Simulation summary

chalcopyrite MgSiAs2 in I-42d | optB88-vdW | computed widest gap near the Fermi level: 1.445 eV | computed gap between filled and empty levels: 1.445 eV [measured: band gap 1.83 eV]
AlGa4N5 in #44 | PBEsol+D3 | computed widest gap near the Fermi level: 2.242 eV | computed gap between filled and empty levels: 2.242 eV [measured: Al0.2Ga0.8N (alloy, wurtzite, P63mc): band gap 3.88 eV (film, 295 K, optical transmission)]